- Pd9CuBi2 in P4/mmm, In substituting for Pd (site 4 of 4), 1 in 18: WC near-Fermi-level density of states (DOS, window half-width ≈ 0.4 eV) 0.433 states/eV per atom
- hexagonal Hf3Cu4SiGe in P-6: DFT-PBEsol near-Fermi-level density of states (DOS, window half-width ≈ 0.4 eV) 0.338 states/eV per atom, E_mix (ref. Hf3Cu4Si2 and Hf3Cu4Ge2, both P-62m) -1.034 meV per atom
- hexagonal Ta2WVS8 in P-6m2, Nb_{Ta} center, substituted fraction x = 1/6: DFT (r2SCAN) near-Fermi-level density of states (DOS, window half-width ≈ 0.4 eV) 0.303 states/eV per atom, spin polarisation near the Fermi level -22.03 %, largest atomic spin magnetic moment 1.003 μB
- orthorhombic Sc6Ru5Fe in Immm, neutral Sc_{Ru} center (site 2 of 3), 24-atom supercell: DFT-PBEsol near-Fermi-level density of states (DOS, window half-width ≈ 0.4 eV) 0.900 states/eV per atom, spin polarisation near the Fermi level -12.37 %, cell spin magnetic moment 0.555 μB, largest atomic spin magnetic moment 0.415 μB
- Mo6CdS8 in R-3: GFN1-xTB (tight binding) near-Fermi-level density of states (DOS, window half-width ≈ 0.4 eV) 0.793 states/eV per atom
- tetragonal Co5Pt3Pd2 in P4/mmm, Au_{Co} center (next to 4 Co, 4 Pd and 4 Pt), doped with 10% gold: DFT (LDA) near-Fermi-level density of states (DOS, window half-width ≈ 0.4 eV) 1.319 states/eV per atom, spin polarisation near the Fermi level -59.64 %, cell spin magnetic moment 20.01 μB, largest atomic spin magnetic moment 1.883 μB
- Sc2Ti2BiSb in I4mm, neutral Sb vacancy, 30-atom cell: WC near-Fermi-level density of states (DOS, window half-width ≈ 0.4 eV) 1.238 states/eV per atom
- rhombohedral ordered ScAs0.5Sb0.5 in R-3m: DFT-PBEsol near-Fermi-level density of states (DOS, window half-width ≈ 0.4 eV) 0.230 states/eV per atom
- monoclinic Sr3Ga3Al2 in P21/m, neutral Va_{Al} center, 32-atom supercell: hybrid DFT (HSE06) near-Fermi-level density of states (DOS, window half-width ≈ 0.4 eV) 0.355 states/eV per atom
- HfZr6C2N5 in Imm2, O substituting for N (site 4 of 5), 1 in 10: DFT (r2SCAN) near-Fermi-level density of states (DOS, window half-width ≈ 0.4 eV) 0.266 states/eV per atom
- tetragonal LaRhGa4SiGe in P4mm: DFT (r2SCAN) near-Fermi-level density of states (DOS, window half-width ≈ 0.4 eV) 0.322 states/eV per atom, GH 35.76 GPa, polycrystalline Young's modulus (Hill) 95.50 GPa, E_mix (ref. LaRhGa4Si2 and LaRhGa4Ge2, both P4/mmm) -0.658 meV per atom, Poisson's ratio from the Hill-averaged bulk and shear moduli 0.336, longitudinal acoustic velocity (polycrystalline average) 4.567 km s⁻¹
- La6In2N in Fm-3m, O substituting for N, 1 in 4: DFT (r2SCAN) near-Fermi-level density of states (DOS, window half-width ≈ 0.4 eV) 0.941 states/eV per atom
- tetragonal SrMg2Rh2 in I4/mmm, neutral Va_{Rh} center, 25-atom supercell: DFT (r2SCAN) near-Fermi-level density of states (DOS, window half-width ≈ 0.4 eV) 0.417 states/eV per atom
- cubic Zr3Zn3N in Fd-3m, Sb_{Zn} center (12-fold site), substituted fraction x = 1/12: hybrid DFT (HSE06) near-Fermi-level density of states (DOS, window half-width ≈ 0.4 eV) 0.484 states/eV per atom
- monoclinic CoCu3Al5 in C2, Cd_{Al} center (next to 4 Cu), substituted fraction x = 1/20: DFT-PBEsol near-Fermi-level density of states (DOS, window half-width ≈ 0.4 eV) 0.569 states/eV per atom, spin polarisation near the Fermi level -31.15 %, cell spin magnetic moment 3.565 μB, largest atomic spin magnetic moment 0.988 μB
- rhombohedral FePbO3 in R-3: DFT (LDA) near-Fermi-level density of states (DOS, window half-width ≈ 0.4 eV) 0.498 states/eV per atom, spin polarisation near the Fermi level -86.68 %, largest atomic spin magnetic moment 1.595 μB [observed: FePbO3 (charge-ordered orthorhombic perovskite superstructure, Cmcm): ordered moment = 3.8 μB (for Fe, 2 K, neutron powder diffraction)]
- tetragonal Fe3Pt2Ni5 in P4/mmm, Al_{Ni} center (site 2 of 3), doped with 20% aluminum: OFR2 near-Fermi-level density of states (DOS, window half-width ≈ 0.4 eV) 0.905 states/eV per atom, spin polarisation near the Fermi level -49.96 %, cell spin magnetic moment 10.8 μB, largest atomic spin magnetic moment 2.848 μB
- BaPdRhGe2 in I-4m2: hybrid DFT (HSE06) near-Fermi-level density of states (DOS, window half-width ≈ 0.4 eV) 0.490 states/eV per atom
- orthorhombic ordered Ge0.5SiSn0.5C in Pmm2, N_{C} center (next to 4 Si), substituted fraction x = 1/8: SOGGA near-Fermi-level density of states (DOS, window half-width ≈ 0.4 eV) 0.192 states/eV per atom
- Cu4SnSb in F-43m, neutral Sn-on-Sb antisite, 24-atom cell: DFT-PBEsol near-Fermi-level density of states (DOS, window half-width ≈ 0.4 eV) 0.317 states/eV per atom
- tetragonal Cu2NiZnTe4 in I-42m, Se_{Te} center, substituted fraction x = 1/16: r²SCAN+SOC near-Fermi-level density of states (DOS, window half-width ≈ 0.4 eV) 0.684 states/eV per atom
- tetragonal YC2 in I4/mmm, Ta_{Y} center, substituted fraction x = 1/8: DFT (LDA) near-Fermi-level density of states (DOS, window half-width ≈ 0.4 eV) 0.251 states/eV per atom
- rock-salt LuBi, Si_{Bi} center, doped with 12.5% silicon: DFT-PBEsol near-Fermi-level density of states (DOS, window half-width ≈ 0.4 eV) 0.245 states/eV per atom
- orthorhombic CrIr2Rh in Ama2: DFT (r2SCAN) near-Fermi-level density of states (DOS, window half-width ≈ 0.4 eV) 0.899 states/eV per atom, spin polarisation near the Fermi level 30.92 %, largest atomic spin magnetic moment 2.353 μB
- tetragonal Ca4RhPd3 in P4/mmm, neutral Va_{Pd} center (site 3 of 3), 32-atom supercell: vdW-DF-cx near-Fermi-level density of states (DOS, window half-width ≈ 0.4 eV) 0.411 states/eV per atom
- Ti2GaN in P63/mmc, Pb substituting for Ti, 25% Pb: AM05 near-Fermi-level density of states (DOS, window half-width ≈ 0.4 eV) 0.463 states/eV per atom
- tetragonal Sc4BiSb2 in I-42d, Ge_{Sb} center, substituted fraction x = 1/8: DFT (r2SCAN) near-Fermi-level density of states (DOS, window half-width ≈ 0.4 eV) 0.932 states/eV per atom
- La2Pd2Pb in P4/mbm, Al substituting for Pb, 1 in 6: DFT (r2SCAN) near-Fermi-level density of states (DOS, window half-width ≈ 0.4 eV) 0.560 states/eV per atom
- rock-salt InAs in Fm-3m: OFR2 near-Fermi-level density of states (DOS, window half-width ≈ 0.4 eV) 0.557 states/eV per atom
- trigonal NbMo2CrN4 in P3m1, O_{N} center (next to 6 Mo), substituted fraction x = 1/16: MS0 near-Fermi-level density of states (DOS, window half-width ≈ 0.4 eV) 0.524 states/eV per atom
- UFe8Al4 in C2/m, neutral U-on-Fe antisite (site 2 of 2), 26-atom cell: DFT-PBEsol (remark: doubtful) near-Fermi-level density of states (DOS, window half-width ≈ 0.4 eV) 0.988 states/eV per atom, spin polarisation near the Fermi level -27.56 %, cell spin magnetic moment 17.74 μB, largest atomic spin magnetic moment 2.119 μB
- trigonal Hf2Ta3VC6 in P3m1, Sc_{Hf} center (site 2 of 2), substituted fraction x = 1/8: DFT (r2SCAN) near-Fermi-level density of states (DOS, window half-width ≈ 0.4 eV) 0.275 states/eV per atom